First-principles data

formula  space group  system  theory  remark  result  measured
tetragonal Hf2NbAs  P4/mmm  -  r2SCAN  -  lowest optical phonon frequency at Γ (imaginary shown as negative) 86.05 cm⁻¹  -
rhombohedral In2Ga2PAs3  R3m  under biaxial strain of +3% in the (10-10) plane  PBEsol  -  average volume per atom 25.7 Å³ per atom  -
tetragonal strontium trisulfide (SrS3)  P-421m  -  LDA  -  heat of formation -1.24 eV/atom  -
monoclinic SbS2  C2/m  -  rev-vdW-DF2  -  heat of formation -0.29 eV/atom  -
rhombohedral Ba3Lu4O9  R32  -  r2SCAN  -  theoretical E_gap 3.60 eV  Ba3Lu4O9 (R3): band gap 5.64 eV (powder, diffuse reflectance)
tetragonal AgVGe  P4/nmm  -  r²SCAN+D3(BJ)-ATM  -  average volume per atom 16.1 Å³ per atom  -
AgCNS  Pnnm  -1.5% biaxial strain in the (001) plane  r²SCAN+D3(BJ)+SOC  -  E(ε) − E(0) 1.034 meV/atom; average in-plane stress (σxx + σyy)/2 (tensile > 0) -0.559 GPa  -
tetragonal BaTi2P2  I4/mmm  -  r2SCAN  -  resistivity ρ at 300 K 41.5 uOhm cm  -
rhombohedral Ir6PbGe5  R32  -  PBEsol  -  average DOS within approximately ±0.4 eV of the Fermi level 0.404 states/eV per atom; G_Hill 66.01 GPa; E_Hill 177.3 GPa; Γ-point frequency of the computational cell's topmost phonon branch 244.6 cm⁻¹; mixing energy relative to IrPb and IrGe in the P63/mmc structure -44.58 meV/atom; isotropic Poisson ratio (VRH) 0.343  -
Ba4BiAsO8  Cmmm  +1.5% uniaxial strain along [100], other dimensions held  HISS+SOC  -  theoretical E_gap 2.93 eV  -
theta-alumina  -  +1.6% axial strain in the [100] direction  PET-OMAD-S (machine-learned potential)  -  average volume per atom 9.5 Å³ per atom  unstrained Al2O3 (C2/m): volume 9.37 Å³/atom (diffraction)
rhombohedral Mg3ZnO4  R-3m  -  r2SCAN  -  a 2.983 Å; cell parameter along the c axis 29.18 Å; crystallographic density Dx 4.482 g/cm^3; avg. NN distance rNN 2.100 Å; shortest center-to-vertex distance in the O coordination polyhedron 2.089 Å; maximum distance from O to its first-shell neighbors 2.136 Å  -
orthorhombic YNi3Ga2  Cmmm  -  r²SCAN-L  doubtful: it includes the strain energy of another functional's geometry  heat of formation -0.53 eV/atom  -
tetragonal HfZrV2Ge2  I4mm  -  r2SCAN  -  heat of formation -0.71 eV/atom  -
monoclinic Fe2Al3Ga  C2  under biaxial strain of -1% in the (001) plane  HSE06  -  theoretical E_gap 0.64 eV  -
rhombohedral SnHg4Se2Te3  R3m  in the unit cell of SnPb4Se2Te3  PBEsol  -  avg. NN distance rNN 2.830 Å; mean distance between the mercury site and the 6 closest atoms 3.196 Å  -
Ge3Si  P-4m2  -1.5% uniaxial strain along [001]  r²SCAN0  -  theoretical E_gap 1.58 eV  -
monoclinic Ca4PSbBr2  P2/m  -  PET-OMAD-S (machine-learned potential)  -  average volume per atom 28.4 Å³ per atom  -
rhombohedral BeCd2ZnSe4  R3m  -  r2SCAN  -  directionally averaged hole effective mass (harmonic mean) 0.348 m0  -
orthorhombic PdNi2AuSn2  Cmmm  -  BEEF-vdW  -  theoretical E_gap 0.00 eV  -
hexagonal TaTiSi  P-62m  -  PET-OMat-S (machine-learned potential)  -  bulk modulus B0 173 GPa  -
tetragonal LaYAgCu  P4mm  -  r2SCAN  -  average volume per atom 24.0 Å³ per atom  -
monoclinic KTl2InF4  Pm  -  LC-ωPBE  doubtful: the run may have ended in a false, metastable or unconverged electronic or spin state  theoretical E_gap 8.90 eV  -
tetragonal ScZr4  I4/m  -  r2SCAN  -  a 7.208 Å; cell parameter along the c axis 4.505 Å; crystallographic density Dx 5.814 g/cm^3; avg. NN distance rNN 3.202 Å  -